Co₂RuMo (I4/mmm) | RPA@r²SCAN (remark: doubtful: it includes the strain energy of another functional's geometry) | formation energy 0.12 eV/atom
1T-GeS₂ (P3̄m1) | PET-OMat-S (machine-learned potential) (remark: doubtful: it includes the strain energy of another functional's geometry) | formation energy -0.19 eV/atom; vs expt.: GeS2 (P21/c): formation enthalpy -125 kJ/mol (at 298 K, by fluorine bomb calorimetry)
SnCuNi₂ (Fm3̄m) | DFT-LDA | formation energy -0.19 eV/atom
CdBa₂SeO₆ (Fm3̄m) | DFT (PBEsol) | formation energy -1.78 eV/atom
AlCo₃Mn₂ (P3̄m1) | DFT (r2SCAN) (remark: doubtful: it includes the strain energy of another functional's geometry) | formation energy -0.29 eV/atom
MgLiSeH (R3̄m) | PET-OMat-S (machine-learned potential) | formation energy -0.74 eV/atom
Al₂SSeTe (P1), P1 ordering, 62% unlike pairs | PET-OMat-S (machine-learned potential) | formation energy -0.75 eV/atom
NiZrSi (P6̄2m) | DFT-LDA (remark: doubtful: it includes the strain energy of another functional's geometry) | formation energy -0.89 eV/atom
Li2GeO3 (Cmc21) | DFT (PBEsol) | formation energy -2.05 eV/atom
GaPbPt₄Y₂ (P3̄m1) | PET-OMat-S (machine-learned potential) | formation energy -0.90 eV/atom
Ag9Au (P4/m) | SevenNet-0 (machine-learned potential) | formation energy -0.02 eV/atom
GaAl₂Te₃ (C2/m) | DFT (r2SCAN) (remark: doubtful: it includes the strain energy of another functional's geometry) | formation energy -0.47 eV/atom
ZnMg₅Se₃Te₃ (P3m1) | PET-MAD-S 1.6 (machine-learned potential) | formation energy -1.17 eV/atom
WTaN₂ (Imm2) | AM05 (remark: doubtful: it includes the strain energy of another functional's geometry) | formation energy -0.74 eV/atom
SrLaSn4 (P2/m) | BEEF-vdW (remark: doubtful: it relaxed to a cell whose proportions differ from the given one's by over 8%) | formation energy -0.47 eV/atom
PbNiLuLi (F4̄3m) | LAK | formation energy -0.31 eV/atom